Simulation summary

nitratine (sodium nitrate) [No. 167], biaxial ε_∥ = -0.75%, (0001) plane by PBEsol -> static dielectric constant 5.5 [measured: unstrained NaNO3 (R-3c): static permittivity 5.2 (293 K)]
IrAgCu4 intermetallic [No. 6] by PBE -> density of states within about 0.2 eV of the Fermi level 0.550 states/eV per atom
klockmannite copper(II) selenide [No. 194], biaxial ε_∥ = -1.2%, (0001) plane by PET-OMAD-S (machine-learned potential) -> energy relative to the unstrained cell 3.698 meV/atom, mean in-plane stress, positive in tension -2.619 GPa
LiCdPO4 [I-4], -1.6% biaxial strain in the (110) plane by HSE06@PBE -> calculated band gap 4.85 eV
cubic LAO, uniaxially strained by -1.5% along [110] by GW (G0W0 from PBE) -> calculated band gap 4.61 eV [measured: unstrained LaAlO3 (amorphous): band gap 5.6 eV]
ordered Mg0.5Zn0.5Se [No. 160] by revPBE -> electron effective mass 0.14 m_e
Sn2CSe6 [No. 21], at p = 6 GPa by r²SCAN -> calculated band gap 0.00 eV
CuBa2TeO6 [No. 139] by r2SCAN+rVV10 -> density of states within about 0.2 eV of the Fermi level 0.062 states/eV per atom, spin polarisation near the Fermi level -99.99 %, largest spin moment on one atom 0.681 μB
ordered W0.5Mo0.5 [No. 67], biaxial ε_∥ = -0.8%, (001) plane by LDA -> density of states within about 0.2 eV of the Fermi level 0.552 states/eV per atom, mean in-plane stress, positive in tension -4.365 GPa
lithium niobate (LiNbO3) [No. 99] by PBE -> density 3.817 g/cm³, mean distance to the nearest neighbour 1.929 Å, lattice constant a 3.921 Å, lattice constant c 4.184 Å, mean distance from the Li site to its 12 nearest neighbours 2.710 Å [measured: LiNbO3 (trigonal, R3c): density 4.64 g/cm³ (X-ray density)]
Cd5MgS3Se3 [No. 156], biaxial ε_∥ = -0.5%, (0001) plane by PET-OMAD-S (machine-learned potential) -> energy relative to the unstrained cell 0.354 meV/atom, mean in-plane stress, positive in tension -0.436 GPa
platinum nickel silicide Pt3NiSi4 [No. 146] by PBE -> volume 14.5 Å³/atom
TiO2 [P6222] by PBEsol -> volume 19.7 Å³/atom [measured: TiO2 (P42/mnm): volume 10.41 Å³/atom (diffraction)]
FeCo7 [P4/mmm] by LDA -> density of states within about 0.2 eV of the Fermi level 1.253 states/eV per atom, spin polarisation near the Fermi level -49.22 %, largest spin moment on one atom 2.447 μB
TiGeO4 [No. 65] by rigid-ion Morse (force field) (remark: without LO-TO splitting) -> highest zone-center phonon 929 cm-1
Ga6PAs2Sb3 [No. 6], cell parameters taken from In6PAs2Sb3 by PBEsol -> density of states within about 0.4 eV of the Fermi level 0.102 states/eV per atom, shear modulus (Hill average) 24.97 GPa, Young's modulus (Hill average) 51.64 GPa
strontium calcium tin oxide SrCaSn2O6 [No. 225] by PBEsol -> volume 13.1 Å³/atom
yttrium scandium titanium oxide Y2ScTiO6 [No. 87] by PBE -> formation energy -3.19 eV/atom
lead aluminum titanium oxide PbAl2TiO6 [No. 121] by PBE (remark: doubtful: it includes the strain energy of another functional's geometry) -> formation energy -2.37 eV/atom
4H-ZnS [P63mc], started as P63mc (form 2) by PBEsol -> volume 19.2 Å³/atom [measured: volume 19.81 Å³/atom (4-layer polytype, diffraction)]
Sn2GeC [No. 156] by LDA (remark: without LO-TO splitting) -> highest zone-center phonon 532 cm-1
SrCaHfNbO6 [F-43m] by SevenNet-l3i5 (machine-learned potential) -> formation energy -2.97 eV/atom
SnSiGe [No. 8], biaxial ε_∥ = +0.8%, (100) plane by PBE -> energy relative to the unstrained cell 1.330 meV/atom, mean in-plane stress, positive in tension 1.001 GPa
PbSi5N8 [No. 216] by PBEsol -> static dielectric constant 14.7
NbTaMo2 [Fm-3m], -3% biaxial strain in the (001) plane by PBEsol -> density of states within about 0.2 eV of the Fermi level 0.561 states/eV per atom, energy relative to the unstrained cell 43.27 meV/atom, mean in-plane stress, positive in tension -14.23 GPa
Ba2Nb2O7 [Cmc21] by PBEsol -> electron effective mass 0.87 m_e
cesium gold lutetium iodide Cs2AuLuI6 [No. 123] by PBE -> formation energy -1.23 eV/atom
W3Re intermetallic [No. 71], uniaxially strained by +3% along [001] by r²SCAN -> volume 15.9 Å³/atom
ordered Sc0.75Al0.25N [No. 65], uniaxially strained by -1% along [001] by PBE -> energy relative to the unstrained cell 1.298 meV/atom, uniaxial stress, positive in tension -3.892 GPa
Rb2V4O7 [P-31m] by PBE+U -> lattice constant a 5.369 Å, lattice constant c 7.169 Å
LuGaSn intermetallic [No. 74] by MACE-MPA-0 (machine-learned potential) -> formation energy -0.32 eV/atom
ordered Si0.5Ge0.25Sn0.25 [No. 156], uniaxial strain ∥ [0001]: +1.5%, transverse dimensions constant by r²SCAN -> mean distance to the nearest neighbour 2.485 Å, shortest distance from Ge to its first shell of neighbours 2.469 Å, longest distance from Ge to its first shell of neighbours 2.573 Å